Zr₄WC₅ [R3̄m], under uniaxial strain of +3% in the [0001] direction; r²SCAN; calculated band gap 0.00 eV
zirconium silicate [Pmma]; MACE-MPA-0 (machine-learned potential); volume 23.7 Å³ per atom [measured: ZrSiO4 (I41/amd): volume 10.93 Å³/atom (diffraction)]
KNaSeO₄ [P3̄m1]; MACE-MPA-0+D3(BJ) (machine-learned potential); lowest optical phonon at the zone centre (negative if imaginary) -26.60 cm⁻¹
h-scandium nitride; LDA; volume 12.9 Å³ per atom [measured: ScN (Fm-3m): volume 11.46 Å³/atom (diffraction)]
Rb₂MnI₆O₁₈ [R3̄]; r²SCAN; largest spin moment on one atom 2.880 μB
WTeSe, 2D sheet, both in-plane lattice constants changed by +1.5%; HSE03; calculated band gap 1.60 eV
HfTa2WC4 [R3m]; LDA; energy of formation -0.64 eV per atom
WMoSe₂Te₂ [P3m1], (0001) plane strained biaxially by +2.25%; rVV10; volume 24.7 Å³ per atom
B2 platinum manganese [Pm3̄m]; GGA-PBEsol (remark: not the ground state; doubtful); density of states within about 0.2 eV of the Fermi level 0.734 states/eV per atom; mean Fermi velocity 4.098 10⁵ m/s; spin polarisation near the Fermi level -51.47 %
CuAuTe₂ [R3̄m]; LDA (VWN); calculated band gap 0.00 eV
GeSi₃O₈ [P3m1]; LDA; mean electron mass 0.59 electron masses
Be₃ZnO₄ [I4̄2m], (001) plane strained biaxially by +1%; GGA-PBEsol; strain normal to the (001) plane -1.165 %
HgZnSSe [R3m], -3.6% uniaxial strain along [0001]; GGA-PBEsol (remark: without LO-TO splitting); top optical phonon 277 cm⁻¹
Be₄SeS₃ [P4̄3m]; GGA-PBEsol; static permittivity 7.4
BaSrHf2O6 [P4/mmm]; CHGNet 0.3.0 (machine-learned potential); volume 14.6 Å³ per atom
Sr₂HfTiO₆ [Pmm2], (010) plane strained biaxially by -1.5%; r²SCAN; lattice constant a 3.966 Å; lattice constant b 8.037 Å; lattice constant c 3.996 Å; density 6.487 g/cm³; mean distance to the nearest neighbour 2.104 Å; shortest distance from Ti to its first shell of neighbours 1.887 Å